First-principles data

Task: estimate the MN15-L result for hexagonal NaBC in No. 187 (remark: doubtful: the gap is so narrow that the bands may be inverted).
Answer: hole effective mass (harmonic mean over directions) 0.370 m_e

Q: What does r2SCAN give for Pt4Ta3Nb in I4/mmm (on the lattice of Pt4NbV3) (remark: without LO-TO splitting)?
A: The highest phonon wavenumber at q = 0 (without LO–TO splitting) is 281 cm^-1.

In experiments on Tl2S (P-3m1), a = 4.05, c = 6.063 Å (diffraction). In experiments on Tl2S (hexagonal, R-3), the density is 8 g/cm³.
Task: estimate the r2SCAN result for trigonal Tl2S in No. 164.
Answer: cell parameter a 4.179 Å, c 6.307 Å, theoretical density 7.673 g/cm³, average nearest-neighbor distance 2.930 Å and average nearest-neighbor distance around Tl (CN = 3) 2.930 Å

Q: What does SevenNet-l3i5 (machine-learned potential) give for orthorhombic ZrHf2Mg3O9 in No. 65 (remark: without LO-TO splitting)?
A: The highest phonon wavenumber at q = 0 (without LO–TO splitting) is 876 cm^-1.

Q: What does PBEsol give for hexagonal AlCuTi in No. 194?
A: The resistivity–mean free path product in the basal plane is 21.50 10⁻¹⁶ Ω m², the product of resistivity and electron mean free path along the c direction is 4.063 10⁻¹⁶ Ω m², the Hill-averaged Poisson ratio is 0.270, the polycrystalline P-wave velocity is 6.524 km s⁻¹, the isotropic aggregate V_S is 3.664 km s⁻¹ and the Debye temperature from elastic constants is 500.0 K.

Measurements on MgSiN2 (Pna21) find a smallest direct gap of 6.35 eV (film, optical transmittance).
Q: What does HSE06 give for orthorhombic MgSiN2 in Pna21 (+1.6% biaxial strain in the (001) plane, other dimensions held)?
A: The calculated lowest direct bandgap is 5.674 eV.

Task: estimate the HISS result for cubic MnCr2Ta in No. 216.
Answer: volume per atom 12.6 Å³ per atom

Task: estimate the r2SCAN result for orthorhombic Al2S2Se in No. 71.
Answer: hole effective mass (harmonic mean over directions) 0.495 m_e

Task: estimate the rVV10 result for orthorhombic CoTeI in No. 59.
Answer: electronic DOS in a window of about ±0.2 eV centered on the Fermi energy 0.530 states/eV per atom, Voigt–Reuss–Hill shear modulus 20.99 GPa, Hill Young's modulus E_H 51.90 GPa and Hill-averaged Poisson ratio 0.236

Q: What does LDA give for hexagonal Hf2S in No. 194 (uniaxial strain ε = -1.2% along [11-20])?
A: The calculated bandgap is 0.00 eV.

Q: What does r2SCAN give for cubic CuRuAl2 in No. 225 (same cell size and shape as Ti2RuCu) (remark: without LO-TO splitting)?
A: The highest phonon wavenumber at q = 0 (without LO–TO splitting) is 276 cm^-1.

Q: What does PBEsol give for trigonal PtTe2 in No. 164 (+2.25% shear, axes [1-100] and [11-20]) (remark: without LO-TO splitting)?
A: The highest phonon wavenumber at q = 0 (without LO–TO splitting) is 173 cm^-1.

When AlPd (phase not stated) is measured, the formation enthalpy is -180 kJ/mol.
Q: What does RPA@r2SCAN give for B2 AlPd?
A: The E_form is -0.90 eV/atom.

Task: estimate the PET-OMAD-S (machine-learned potential) result for monoclinic TiCu4TeS3 in No. 8.
Answer: isotropic aggregate V_S 2.534 km s⁻¹ and Debye temperature from elastic constants 321.5 K

Task: estimate the PBEsol result for Ti7Mo in P4/mmm.
Answer: min. optical phonon freq. at Γ (imag. as negative) -91.70 cm^-1

Q: What does HSE06 give for AlBN2 in P-4m2 (at 5 GPa)?
A: The calculated bandgap is 4.42 eV.

Q: What does r2SCAN+SOC give for tetragonal In4Zn2TiZr5 in No. 139?
A: The E_form is -0.36 eV/atom.

Q: What does BEEF-vdW give for In5As2Sb3 in Imm2 (-4.5% biaxial strain in the (001) plane)?
A: The volume per atom is 32.8 Å³ per atom.

Task: estimate the PBEsol0 result for rhombohedral YIn2Sc2N5 in No. 160.
Answer: volume per atom 12.1 Å³ per atom

Task: estimate the PET-OMat-S (machine-learned potential) result for trigonal ThNa2P2 in No. 164.
Answer: volume per atom 24.8 Å³ per atom

Task: estimate the PBEsol result for monoclinic Ga2Li2Se3Te in No. 5.
Answer: hole effective mass (harmonic mean over directions) 0.402 m_e, Voigt–Reuss–Hill shear modulus 15.95 GPa, Hill Young's modulus E_H 41.67 GPa, Hill-averaged Poisson ratio 0.306 and polycrystalline P-wave velocity 3.603 km s⁻¹

Task: estimate the OFR2 result for hexagonal Al2NiPtTi2 in No. 187.
Answer: E_form -0.71 eV/atom

Task: estimate the PBEsol result for tetragonal CdNaPS4 in No. 82.
Answer: m_e* 0.42 m_e

Task: estimate the mBEEF result for tetragonal RhLaAsO in No. 129.
Answer: electronic DOS in a window of about ±0.2 eV centered on the Fermi energy 0.528 states/eV per atom